DFT results

CsCl-type MgAg
functional: r2SCAN meta-GGA
bulk modulus: 71 GPa
experiment: bulk modulus = 66.2 GPa (single crystal, 250 K, adiabatic)

rhombohedral BaHfN₂ [R3m, No. 160]
functional: MACE-MPA-0 (machine-learned potential)
lowest optical phonon at the zone centre (negative if imaginary): 61.48 cm⁻¹

Ta2W3VC6 [Cm], -2% biaxial strain in the (010) plane
functional: r2SCAN meta-GGA
volume: 10.3 Å³ per atom

monoclinic NbV₃S₈ [C2/m, No. 12]
functional: r2SCAN meta-GGA
density of states within about 0.4 eV of the Fermi level: 0.399 states/eV per atom
spin polarisation near the Fermi level: 84.81 %
largest spin moment on one atom: 1.468 μB

orthorhombic CaSrTi₂O₆ [Pmm2, No. 25], uniaxially strained by +1.5% along [100]
functional: DFT (PBE)
energy relative to the unstrained cell: 1.666 meV/atom
uniaxial stress, positive in tension: 2.967 GPa

rhombohedral Li₇TaO₆ [R3, No. 146]
functional: DFT-LDA
hole mass (harmonic mean over directions): 1.125 m_e

MnFeCo6 [P4/mmm]
functional: PET-OMat-S (machine-learned potential)
remark: without LO-TO splitting
highest zone-center phonon frequency: 276 cm⁻¹

tetragonal ordered Hf₀.₇₅Zr₀.₂₅O₂ [I-42m, No. 121], at the lattice parameters of Hf₃TiO₈
functional: DFT (PBE)
mean distance to the nearest neighbour: 2.056 Å
mean distance from the Zr site to its 4 nearest neighbours: 2.071 Å